First-principles data

| formula | symmetry | case | functional | remark | calculated energy band gap [eV] | observed |
|---|---|---|---|---|---|---|
| SnGe₃HfSiN₈ | Pm, monoclinic | +1.5% [100] uniaxial strain, lateral dimensions fixed | PBE0@PBE | doubtful: the step to a band edge, which was taken from another method's bands, may not hold here | 3.3 | - |
| InAl4P3As2 | R3m | +2.4% biaxial strain in the (0001) plane | DFT-r2SCAN | - | 1.8 | - |
| GeBi2Sb2Se7 | P3m1 | - | PBE0@PBE | doubtful: the step to a band edge, which was taken from another method's bands, may not hold here | 0.7 | - |
| AsSbSeTe2 | - | sheet | DFT-r2SCAN | - | 0.7 | - |
| ScInGa₂O₆ | P3̄m1, trigonal | -3% (101̄0) biaxial strain, out-of-plane dimension fixed | DFT-PBEsol | - | 2.5 | - |
| Li₄SrSe₂Br₂ | P4/mmm, tetragonal | lattice parameters set to Li₄SrSe₂I₂ values | PBEsol+SOC | - | 2.4 | - |
| CaZnO₂ | R3m, rhombohedral | ordered, space group R3m, 38% unlike pairs | HSE03 | - | 3.8 | - |
| stishovite (SiO₂) | P4₂/mnm, tetragonal | - | PBE0 | - | 8.4 | optical gap = 8.75 eV (single crystal, 290 K, optical absorption threshold) |
| InGa₂Al₃N₆ | P3m1, trigonal | - | mBJ | - | 2.0 | - |
| CoSi | P213 | on the lattice of RhSi | r²SCAN+rVV10 | - | 0.0 | - |
| YTaO₄ | P2₁, monoclinic | +0.8% (001) biaxial strain | DFT-PBEsol | - | 3.0 | YTaO4 (phase not stated): optical gap = 5.1 eV (undoped, absorption and luminescence spectra) |
| BePb₃S₃Se | R3m, rhombohedral | - | DFT-HSE06 | - | 0.9 | - |
| Pb₅S₄Se | R3̄m, rhombohedral | +1.6% uniaxial strain parallel to [11̄00] | DFT-PBE | - | 0.4 | - |
| Ge₂SbAsTe₅ | P3m1, trigonal | +1% (0001) biaxial strain, out-of-plane dimension fixed | PBE0@PBE | - | 0.9 | - |
| HfTa2CN2 | P3m1 | - | optB88-vdW | - | 0.0 | - |
| InGa₂PAs₂ | Imm2, orthorhombic | -3% (001) biaxial strain | DFT (LDA) | - | 0.4 | - |